According to PET-MAD-S 1.6 (machine-learned potential), In2AlN2As (P3m1) (remark: doubtful: the cell is unstable against strain in DFT) has an elastic constant C11 of 150.3 GPa, an elastic constant C12 of 80.31 GPa, an elastic constant C13 of 9.46 GPa, an elastic constant C33 of 44.16 GPa and an elastic constant C44 of -35.67 GPa.
At the MACE-MPA-0 (machine-learned potential) level, Co3GeSi4 (R3) (remark: doubtful: it relaxed to a cell whose proportions differ from the given one's by over 8%; without LO-TO splitting) shows a top optical phonon of 363 cm⁻¹.
At the PBE+U level, MnCr2O4 (I41/amd) shows a net moment of 0.00 μB per atom. Measurements on MnCr2O4 (Fd-3m) find a net moment of 0.157 μB/atom (roughly, in a non-collinear spiral order, at 5 K, from magnetisation curves, on a powder).
At the DFT-LDA level, VNbSe4 (Cmmm) shows a net moment of 0.04 μB per atom.
At the GGA-PBEsol level, TiPtSi (Pnma) (biaxially strained by -3% in the (001) plane) shows a volume of 14.0 Å³ per atom.
At the HSE06@PBE level, 1T-HfS2 ([1-100]–[0001] shear strain: +0.75%) shows a calculated band gap of 1.73 eV. Experiment gives unstrained HfS2 (P-3m1) a band gap of 1.96 eV.
At the GGA-PBEsol level, Cd2SSe (P3m1) (+1.5% biaxial strain in the (11-20) plane) shows a strain normal to the (11-20) plane of -1.621 %.
At the r²SCAN level, Hf2TaNbN4 (P3m1) (P3m1 configuration, 20% heteroatomic pairs) shows a density of states within about 0.4 eV of the Fermi level of 0.232 states/eV per atom.
According to GGA-PBE, In2GaAlN4 (Fmm2) has a density of 5.902 g/cm³, a mean distance to the nearest neighbour of 1.986 Å, a lattice constant a of 6.726 Å, a lattice constant b of 13.52 Å, a lattice constant c of 9.463 Å and a mean distance from the N site to its 4 nearest neighbours of 2.065 Å.
According to GGA-PBEsol, W3Hf4MoSi8 (Pm) (on the lattice of W3Ti4MoSi8) has a density of states within about 0.4 eV of the Fermi level of 0.502 states/eV per atom.
According to HSE, Ba2AlNbO6 (Fm-3m) has a calculated band gap of 4.50 eV.
At the GGA-PBEsol level, PdIrGeSi (Pm) shows a mean distance from the Ir site to its 10 nearest neighbours of 2.655 Å.
At the MACE-MPA-0 (machine-learned potential) level, GeWO5 (Pmma) (+0.5% uniaxial deformation along [100]) shows an energy relative to the unstrained cell of 0.199 meV/atom and a uniaxial stress, positive in tension of 1.119 GPa.
At the GFN1-xTB (tight binding) level, CGeSi10 (Cm) shows a volume of 20.2 Å³ per atom.
At the GGA-PBEsol level, a freestanding sheet of BiSbS3 (ε_biax = +2.4% in plane) (remark: doubtful) shows an electron affinity of 5.59 eV.
At the PET-OMat-S+D3(BJ) (machine-learned potential) level, HfZr4O10 (I4/m) (+1.5% biaxial strain in the (001) plane) shows an energy relative to the unstrained cell of 8.879 meV/atom and a mean in-plane stress, positive in tension of 8.506 GPa.